Compound  Symmetry  Case  Method  Result  experiment
hexagonal Ti$_{4}$SnSiN$_{2}$  P$\bar{6}$m2  -  DFT-r2SCAN  a-axis length 3.047 angstrom; c 13.22 angstrom; ρ$_{calc}$ 5.722 g/cm3; avg. NN distance r$_{NN}$ 2.270 angstrom  -
triclinic CuAgCdGeSe$_{2}$Te$_{2}$  P1  under uniaxial strain of +1% in the [010] direction  DFT-r2SCAN  a-axis length 6.065 angstrom; b lattice parameter 6.167 angstrom; c 7.222 angstrom; ρ$_{calc}$ 5.820 g/cm3; avg. NN distance r$_{NN}$ 2.513 angstrom; smallest first-neighbour distance of silver 2.624 angstrom  -
Ru4CuAl5  P4/mmm  -  DFT-r2SCAN  a-axis length 3.014 angstrom; c 14.56 angstrom; ρ$_{calc}$ 7.565 g/cm3; avg. NN distance r$_{NN}$ 2.556 angstrom; smallest first-neighbour distance of copper 2.609 angstrom; maximum distance from Cu to its first-shell neighbors 3.014 angstrom  -
rhombohedral PbCdSTe  R3m  at 0.5 GPa  DFT-r2SCAN  a-axis length 4.249 angstrom; c 41.44 angstrom; ρ$_{calc}$ 7.372 g/cm3; avg. NN distance r$_{NN}$ 2.948 angstrom  -
monoclinic FeO$_{2}$I  C2/m  -  DFT-PBEsol  a-axis length 5.879 angstrom; b lattice parameter 3.151 angstrom; c 6.596 angstrom; ρ$_{calc}$ 6.421 g/cm3; avg. NN distance r$_{NN}$ 2.075 angstrom; cell angle beta (conventional cell) 114.6 deg  -
monoclinic calcium tungsten oxide (CaWO$_{4}$)  P2/c  -  DFT-HSE06  a-axis length 5.173 angstrom; b lattice parameter 5.863 angstrom; c 5.156 angstrom; ρ$_{calc}$ 6.123 g/cm3; avg. NN distance r$_{NN}$ 1.910 angstrom; cell angle beta (conventional cell) 92.94 deg  CaWO4 (scheelite, I41/a): density = 6.062 g/cm³
monoclinic VSn$_{2}$S$_{4}$Se$_{2}$  Cm  ISPIN = 1  rVV10  a-axis length 13.68 angstrom; b lattice parameter 3.664 angstrom; c 8.709 angstrom; ρ$_{calc}$ 4.482 g/cm3; avg. NN distance r$_{NN}$ 2.507 angstrom  -
Nb8CuNi3Al12  R-3m  -  DFT-r2SCAN  a-axis length 10.22 angstrom; c 11.83 angstrom; ρ$_{calc}$ 6.084 g/cm3; avg. NN distance r$_{NN}$ 2.588 angstrom  -
Al3PO7  R3m  -  DFT-r2SCAN  a-axis length 7.693 angstrom; c 6.501 angstrom; ρ$_{calc}$ 3.347 g/cm3; avg. NN distance r$_{NN}$ 1.672 angstrom  -
tetragonal Co$_{3}$NiCu$_{2}$  P4mm  +0.5% (001) biaxial strain  DFT-PBEsol  a-axis length 2.471 angstrom; c 10.55 angstrom; ρ$_{calc}$ 9.345 g/cm3; avg. NN distance r$_{NN}$ 2.434 angstrom; smallest first-neighbour distance of copper 2.471 angstrom; maximum distance from Cu to its first-shell neighbors 2.533 angstrom  -
rhombohedral USn  R$\bar{3}$m  under uniaxial strain of +0.8% in the [0001] direction  DFT-PBEsol  a-axis length 3.077 angstrom; c 16.67 angstrom; ρ$_{calc}$ 12.99 g/cm3; avg. NN distance r$_{NN}$ 3.077 angstrom; smallest first-neighbour distance of tin 3.077 angstrom; maximum distance from Sn to its first-shell neighbors 3.298 angstrom  -
Co2Al3  P-3m1  -  DFT-r2SCAN  a-axis length 3.988 angstrom; c 4.834 angstrom; ρ$_{calc}$ 4.959 g/cm3; avg. NN distance r$_{NN}$ 2.402 angstrom; smallest first-neighbour distance of cobalt 2.401 angstrom; maximum distance from Co to its first-shell neighbors 2.682 angstrom  -
tetragonal Pb$_{4}$SbAsBr$_{2}$  I$\bar{4}$m2  +4.5% (001) biaxial strain  DFT-r2SCAN  a-axis length 6.619 angstrom; c 12.88 angstrom; ρ$_{calc}$ 6.973 g/cm3; avg. NN distance r$_{NN}$ 3.013 angstrom; smallest first-neighbour distance of arsenic 2.815 angstrom; maximum distance from As to its first-shell neighbors 3.317 angstrom  -
trigonal YScAu$_{2}$Si$_{2}$  P3m1  -  DFT-r2SCAN  a-axis length 4.282 angstrom; c 7.197 angstrom; ρ$_{calc}$ 8.486 g/cm3; avg. NN distance r$_{NN}$ 2.648 angstrom; smallest first-neighbour distance of yttrium 2.948 angstrom; maximum distance from Y to its first-shell neighbors 3.612 angstrom  -
Ge3Cl8  F-43c  at 2 GPa  r2SCAN+D3(BJ)  a-axis length 16.58 angstrom; ρ$_{calc}$ 2.922 g/cm3; avg. NN distance r$_{NN}$ 2.129 angstrom; smallest first-neighbour distance of germanium 2.101 angstrom; maximum distance from Ge to its first-shell neighbors 2.399 angstrom; volume strain ε$_{V}$ -13.04 %  -
tetragonal Cs$_{2}$NaNbOF$_{5}$  I4mm  under uniaxial strain of -1% in the [110] direction  DFT-r2SCAN  a-axis length 6.291 angstrom; c 8.757 angstrom; ρ$_{calc}$ 4.721 g/cm3; avg. NN distance r$_{NN}$ 2.255 angstrom; smallest first-neighbour distance of oxygen 1.776 angstrom; maximum distance from O to its first-shell neighbors 1.776 angstrom  -
half-Heusler MgCuSb  F$\bar{4}$3m  -  DFT-r2SCAN  a-axis length 6.187 angstrom; ρ$_{calc}$ 5.879 g/cm3; avg. NN distance r$_{NN}$ 2.679 angstrom; smallest first-neighbour distance of antimony 2.679 angstrom; maximum distance from Sb to its first-shell neighbors 2.679 angstrom  a = 6.152 Å (cubic fluorite-like)
hexagonal Pd$_{2}$Au$_{3}$AgIn$_{3}$  P$\bar{6}$2m  at 5 GPa  DFT-r2SCAN  a-axis length 7.830 angstrom; c 2.965 angstrom; ρ$_{calc}$ 13.25 g/cm3; avg. NN distance r$_{NN}$ 2.798 angstrom  -
monoclinic Nb$_{4}$Ru$_{5}$Ag  C2/m  -  DFT-r2SCAN  a-axis length 14.55 angstrom; b lattice parameter 4.240 angstrom; c 5.427 angstrom; ρ$_{calc}$ 10.38 g/cm3; avg. NN distance r$_{NN}$ 2.630 angstrom; cell angle beta (conventional cell) 109.7 deg  -
trigonal InGa$_{2}$Al$_{3}$N$_{6}$  P3m1  -  DFT-PBEsol  a-axis length 3.198 angstrom; c 15.65 angstrom; ρ$_{calc}$ 5.021 g/cm3; avg. NN distance r$_{NN}$ 1.925 angstrom; smallest first-neighbour distance of indium 2.065 angstrom; maximum distance from In to its first-shell neighbors 2.174 angstrom  -
AgGaTe2  Amm2  -  DFT-r2SCAN  a-axis length 8.930 angstrom; b lattice parameter 8.833 angstrom; c 12.64 angstrom; ρ$_{calc}$ 5.766 g/cm3; avg. NN distance r$_{NN}$ 2.663 angstrom; smallest first-neighbour distance of gallium 2.615 angstrom  AgGaTe2 (chalcopyrite, I-42d): density = 6.05 g/cm³ (X-ray)
tetragonal Pt$_{3}$Ni$_{4}$Cu  I4/mmm  -  DFT-PBEsol  a-axis length 3.733 angstrom; c 14.23 angstrom; ρ$_{calc}$ 14.80 g/cm3; avg. NN distance r$_{NN}$ 2.567 angstrom; smallest first-neighbour distance of copper 2.556 angstrom; maximum distance from Cu to its first-shell neighbors 2.640 angstrom  -
Rh2O3(II)-type Fe2O3  Pbcn  -  DFT-r2SCAN  a-axis length 7.459 angstrom; b lattice parameter 5.102 angstrom; c 5.255 angstrom; ρ$_{calc}$ 5.304 g/cm3; avg. NN distance r$_{NN}$ 1.978 angstrom; smallest first-neighbour distance of iron 1.977 angstrom  Fe2O3 (hematite, R-3c): density = 5200 kg/m³ (293 K)
V4Mn5  I4/mmm  -  DFT-r2SCAN  a-axis length 8.544 angstrom; c 2.852 angstrom; ρ$_{calc}$ 7.633 g/cm3; avg. NN distance r$_{NN}$ 2.451 angstrom; smallest first-neighbour distance of vanadium 2.448 angstrom; maximum distance from V to its first-shell neighbors 2.506 angstrom  -
tetragonal Pb$_{3}$SeTe$_{2}$  I4/mmm  at 3 GPa  DFT-r2SCAN  a-axis length 4.459 angstrom; c 18.86 angstrom; ρ$_{calc}$ 8.463 g/cm3; avg. NN distance r$_{NN}$ 3.090 angstrom; average Pb-site bond length (6 nearest neighbors) 3.152 angstrom  -
tetragonal Ba$_{2}$CoAuN  P4/mmm  -  DFT-r2SCAN  a-axis length 5.747 angstrom; c 3.537 angstrom; ρ$_{calc}$ 7.741 g/cm3; avg. NN distance r$_{NN}$ 2.532 angstrom  -
tetragonal MnCu$_{4}$Hg$_{5}$  P4/mmm  -  DFT-r2SCAN  a-axis length 3.139 angstrom; c 16.97 angstrom; ρ$_{calc}$ 13.03 g/cm3; avg. NN distance r$_{NN}$ 2.781 angstrom; smallest first-neighbour distance of mercury 2.764 angstrom; maximum distance from Hg to its first-shell neighbors 3.700 angstrom  -
C17H10FN3O2  P-1  at 4.5 GPa  rVV10  a-axis length 5.315 angstrom; b lattice parameter 6.752 angstrom; c 15.24 angstrom; ρ$_{calc}$ 1.888 g/cm3; avg. NN distance r$_{NN}$ 1.187 angstrom; smallest first-neighbour distance of fluorine 1.376 angstrom  C17H10FN3O2 (P-1): a = 5.803, b = 7.565, c = 15.752 Å (single crystal, 293 K, single-crystal X-ray diffraction, on the paper's own axes)
orthorhombic Gd$_{3}$Pd$_{6}$Sb$_{5}$  Pmmn  -  PBE+U  a-axis length 4.428 angstrom; b lattice parameter 13.33 angstrom; c 10.21 angstrom  a = 4.397, b = 13.293 Å (X-ray diffraction, on the paper's own axes)
monoclinic sulfur mononitride (NS)  P2$_{1}$/c  -  rev-vdW-DF2  a-axis length 4.360 angstrom; b lattice parameter 3.719 angstrom; c 8.222 angstrom; ρ$_{calc}$ 2.385 g/cm3; avg. NN distance r$_{NN}$ 1.655 angstrom; cell angle beta (conventional cell) 105.8 deg  a = 4.485, b = 3.767, c = 8.452 Å (143 K, on the paper's own axes), density = 2.22 g/cm³ (288 K)
VAg4  C2/m  -  DFT-PBEsol  a-axis length 8.990 angstrom; b lattice parameter 4.006 angstrom; c 6.366 angstrom; ρ$_{calc}$ 9.840 g/cm3; avg. NN distance r$_{NN}$ 2.819 angstrom; cell angle beta (conventional cell) 134.7 deg  -
tetragonal MnCoZn$_{2}$  I4/mmm  at 6 GPa  DFT-PBEsol  a-axis length 3.600 angstrom; c 7.274 angstrom; ρ$_{calc}$ 8.617 g/cm3; avg. NN distance r$_{NN}$ 2.546 angstrom; smallest first-neighbour distance of manganese 2.546 angstrom; maximum distance from Mn to its first-shell neighbors 2.559 angstrom  -